Simulation summary

Crystal, Space group, Theory, Volume per atom [A^3/atom], observed
PbSnTe2, C2/m, MACE-MPA-0 (machine-learned potential), 34.1, -
WTiIr2O8, Immm, DFT (r2SCAN), 10.8, -
rutile TiO2, P42/mnm, rigid-ion Morse (force field), 10.5, "volume 10.39 Å³/atom (300 K, diffraction)"
HfZrNb2O8, Pm, DFT (PBEsol), 10.9, -
Ba2Pt3O8, R-3m, SevenNet-0 (machine-learned potential), 16.0, -
TaRuNiAl, P4mm, DFT (PBE), 14.2, -
Pd2Ni3, I4/mmm, DFT (PBE), 12.8, -
Pt2GaSb, Pmn21, DFT (PBEsol), 17.7, -
ZnCdTi2O6, R3, DFT (PBE), 11.5, -
PbHgSe2, R3m, DFT (LDA), 30.2, -
wurtzite HgSe, -, DFT (PBEsol), 29.1, HgSe (F-43m): volume 27.98 Å³/atom (diffraction)
GeSi2N4, R3m, DFT (LDA), 8.7, -
Cu2TlTe2, I4/mmm, DFT (PBE), 25.4, -
Na3LiC2O6, Cm, MACE-MPA-0+D3(BJ) (machine-learned potential), 11.5, -
Cs2Cd2I5Br, I4/mmm, DFT (PBEsol), 39.6, -
In4AlAs5, I-4, DFT (PBE), 28.3, -
SiGe, Imm2, PET-OMat-S (machine-learned potential), 21.9, -
WMoSe3Te, Pmc21, optB88-vdW, 23.0, -
B12P6As3Bi2Sb, Pm, DFT (r2SCAN), 13.9, -
TaWS4, Cm, PBE+D3(BJ), 17.9, -
Al4As3P, P-43m, PBE+D3(BJ), 22.2, -
Cu2GaAlO4, C2/m, DFT (PBE), 10.9, -
Ga4AlP5, I-4m2, DFT (PBEsol), 20.2, -
CoNi2PdSi8, Pmm2, DFT (PBEsol), 13.5, -
CsKRb2I2Br2, I-4m2, vdW-DF, 47.8, -
In3AlN4, Pm, SevenNet-l3i5+D3(BJ) (machine-learned potential), 14.3, -
ZrSSe, P-3m1, PET-OMat-S+D3(BJ) (machine-learned potential), 23.1, -
Sc6AlGa3N10, Amm2, DFT (r2SCAN), 10.6, -
Ga2Al2As3P, Fmm2, SevenNet-l3i5 (machine-learned potential), 22.9, -
CoPt2Ni, Pmmm, SevenNet-0 (machine-learned potential), 13.5, -
In8Sb3PAs4, R3m, DFT (PBEsol), 30.2, -
W2MoS5Se, Cm, MACE-MPA-0+D3(BJ) (machine-learned potential), 18.1, -